Calculated properties

Crystal, Symmetry, Case, Functional, Remark, Theoretical band gap [eV], expt.
zinc thiogallate, C2, -, PBE0, -, 4.24, -
orthorhombic magnesium germanium nitride, -, +1% uniaxial strain along [010], WC, -, 2.75, "MgGeN2 (Pna21): band gap 4.28 eV (film, optical transmittance)"
h-scandium nitride, P6_3/mmc, -, GW (G0W0 from PBEsol), -, 1.70, ScN (Fm-3m): band gap 0.9 eV
AsS3Sb, -, two-dimensional structure, PBEsol, -, 0.79, -
MgO2Sn, Pm, -, r2SCAN+rVV10, -, 1.47, -
ordered HgSe0.25Te0.75, P-43m, -, PBE0, -, 0.00, -
BaCaHf2O6, Pm, -, r²SCAN, -, 3.84, -
ZnCdSe2, P3m1, -, HSE06, -, 1.83, "ZnCdSe2 (alloy, F-43m): band gap 2.1 eV (experimental value quoted from Adachi's 2009 compilation)"
GeHfTe4, Cmc2_1, "+1.5% biaxial strain in the (010) plane, other dimensions held", HSE06@PBE, -, 0.61, "unstrained GeHfTe4 (Cmc21): optical gap 0.6 eV (assuming an indirect gap, at room temperature, from a Tauc plot of absorption)"
AlAs3Ga5Sb3, P3m1, -, HSE06, "doubtful: the step to a band edge, which was taken from another method's bands, may not hold here", 0.00, -
Hf2Mo3N6W, P3m1, +1.6% uniaxial strain along [0001], PBEsol, -, 0.00, -
Hf2O8TiZr, Cmm2, -3% uniaxial strain along [100], HSE06, -, 4.21, -
Ni2BiBr, P-6m2, at 10 GPa, PBEsol, -, 0.00, -
BaO6PbTi2, P4/mmm, at 10 GPa, r²SCAN, -, 2.22, -
AlHSnSr, P3m1, -, PBEsol, -, 0.63, -
ordered SnS1.5Se0.5, Cm, Cm order with 42% unlike pairs, GLLB-SC, -, 1.61, -
vacancy-ordered double perovskite Cs2SnCl6, Fm-3m, -, HSE06@PBE, -, 4.04, band gap 3.9 eV (vacancy-ordered double perovskite)
CoSn, Pm-3m, -, WC, -, 0.00, "CoSn (P6/mmm): band gap 0 eV (metallic, no gap)"
In3NP2, Pm, "-2.4% biaxial strain in the (001) plane, other dimensions held", r²SCAN, -, 0.00, -
Li2PbNSb, P4/mmm, -, PBE, -, 0.00, -
ordered In0.625Al0.375N, C2/m, -, PBEsol, -, 1.17, -
LiCuO, Cmme, -, PBE, -, 1.06, -
O8Si2TaY, I-4m2, -, HSE06@PBE, -, 5.32, -
Ba2O6SnTi, P4/mmm, on the lattice of Pb2SnTiO6, WC, -, 1.93, -